First-principles data

Compound, Space group, System, Theory, Computed E_gap [eV], experiment
C2H4N2S2, #14, under 3 GPa pressure, evGW@r2SCAN, 4.34, -
TaSn, #216, -, mBEEF, 0.00, -
C7H4F2Se, #11, -, DFT-LDA, 1.17, -
Cs3GaF6, I4/mmm, -, HSE, 7.62, -
orthorhombic molybdenum(VI) oxide, -, +0.8% isotropic strain within the (100) plane, HSE, 3.34, "unstrained MoO3 (orthorhombic alpha-MoO3, Pnma): band gap 3.2 eV"
Hf3Si4C7, #160, at the lattice parameters of Ti3Si4C7, r²SCAN, 1.03, -
K3BiAs6Se12, P-3, -, r2SCANh, 2.24, -
MoPd8, #139, +0.75% isotropic strain within the (001) plane, HSE, 0.00, -
SrZn3Ga, #107, -0.75% isotropic strain within the (110) plane, WC, 0.00, -
In6Se5, #12, -, AM05, 0.00, -
C4H8N2S2, C2/c, at 2 GPa, HSE06+D3, 4.81, -
Y6AsBi3Sb2, #5, -, TASK, 0.00, -